Simulation summary

* Al2Ba3Ir3 in P-62m: vdW-DF3-opt2 volume per atom 26.9 Å³ per atom
* Ca2SeSn2Te3 in P4mm: r2SCAN+rVV10 volume per atom 30.7 Å³ per atom
* NaTlBi4 in Pmmm: r2SCAN+rVV10 volume per atom 31.0 Å³ per atom
* HgAs2 in P43212: r2SCAN meta-GGA volume per atom 26.4 Å³ per atom
* AlBe2F14H4InNNa2Tl3 in P1: r2SCAN+rVV10 volume per atom 12.5 Å³ per atom
* Cs3PO4 in Pnma: r2SCAN meta-GGA volume per atom 21.9 Å³ per atom
* MnGa2SnN4 in I-42m: HSE06 hybrid DFT volume per atom 12.7 Å³ per atom
* Na2O3V in Cmc21: r2SCAN+U volume per atom 13.8 Å³ per atom
* LiTi6C5O2 in R-3m: r2SCAN meta-GGA volume per atom 9.9 Å³ per atom
* Al4GaZn3 in P3m1: r2SCAN meta-GGA volume per atom 15.5 Å³ per atom
* moly disulfide (MoS2) in R-3m: r2SCAN+rVV10 volume per atom 18.1 Å³ per atom [experimental value: MoS2 (R3m): volume = 17.61 Å³/atom (diffraction)]
* GePbS2 in P21/c: r2SCAN+rVV10 volume per atom 23.8 Å³ per atom